Computed values

When FeCu2SiS4 (Pmn21) is measured, the ordered moment is 2.9 μB (for Fe, 2 K, neutron powder diffraction). rMS-RPBEl predicts that FeCu2SiS4 (I-42m) (remark: not the ground state) has a maximum local spin moment of 3.302 Bohr magnetons. rev-vdW-DF2+U predicts that CrSbF6 (R-3) has a maximum local spin moment of 2.890 Bohr magnetons. HISS predicts that the molybdenum indium gallium oxide Mo2InGaO8 (Imm2) has a maximum local spin moment of 0.674 Bohr magnetons. r2SCAN+D3(BJ) predicts that WMoSc2Mg2O8 (C2/m) (remark: not the ground state; doubtful: a reported test of magnetic order or of stability may not show what is said of it) has a maximum local spin moment of 1.556 Bohr magnetons.